TaBiCa₂O₆ [C2/m, #12] by PBEsol → calculated E_g (direct) 2.448 eV
MoHgF₆ [Fm-3m, #225] by rev-vdW-DF2 → energy at which optical absorption first reaches 10 per micrometre 4.454 eV, optical reflectance for 589 nm light 5.210 %, n(589 nm) 1.591, optical constant k at λ = 589 nm 0.000, n(193 nm) 0.743, optical constant k at λ = 193 nm 0.793
C₄H₄As₈ [P2₁/c, #14], under 6 GPa pressure by r2SCAN+D3(BJ)-ATM → mean atomic volume 14.5 Å^3/atom
SnLa₄TeSe₂ [I4/mmm, #139] by HSE06 (remark: doubtful: it includes the strain energy of another functional's geometry) → ΔE_f -1.80 eV atom⁻¹
hexagonal tantalum diboride by r2SCAN → mean atomic volume 9.1 Å^3/atom; vs lab value: volume 8.90 Å³/atom (diffraction)
Co2Pt2NiAl5 [Amm2], +2.4% uniaxial strain along [010] by HSE06 → calculated E_g 0.00 eV
Ir₃PuB₂ [P6/mmm, #191], (0001)-plane biaxial strain: +1.6% by HSE12s → calculated E_g 0.00 eV
BiMg₂SbO₆ [R-3, #148] by MACE-MPA-0 (machine-learned potential) → min. optical phonon freq. at Γ (imag. as negative) 85.22 cm⁻¹
CdPbF₄ [P4/mmm, #123], under 20 GPa pressure by HSE06 → change in cell volume -14.72 %
NaSbV₄O₁₂ [P-1, #2], (001)-plane biaxial strain: +1% by HSE06 → calculated E_g (direct) 2.492 eV
GaPt₆Ge [I-42m, #121], (001)-plane biaxial strain: +1.6% by TM → electronic DOS in a window of about ±0.2 eV centered on the Fermi energy 0.534 states/eV per atom
AgBa₂LiP₂ [P-6m2, #187] by AM05 → G_VRH 33.35 GPa, Hill-averaged Young's modulus 81.50 GPa, C11 104.5 GPa, C12 27.13 GPa, C13 27.34 GPa
ScTiCu4In2 [P4/mmm], P4/mmm order with 100% unlike pairs by r2SCAN → a-axis lattice constant 4.430 Å, unit cell dimension c 6.320 Å, ρ_calc 7.720 g/cc, mean NN distance 2.701 Å
PbCuNd [P6₃/mmc, #194] by PBEsol (remark: not the ground state; doubtful) → ρ_calc 9.684 g/cc, unit cell dimension c 7.763 Å
NbHfSrNaO₆ [F-43m, #216] by SevenNet-l3i5+D3(BJ) (machine-learned potential) → mean atomic volume 13.4 Å^3/atom
CoV [Pm-3m, #221], ε_[111] = -1.5%, uniaxial by r2SCAN+SOC → calculated E_g 0.00 eV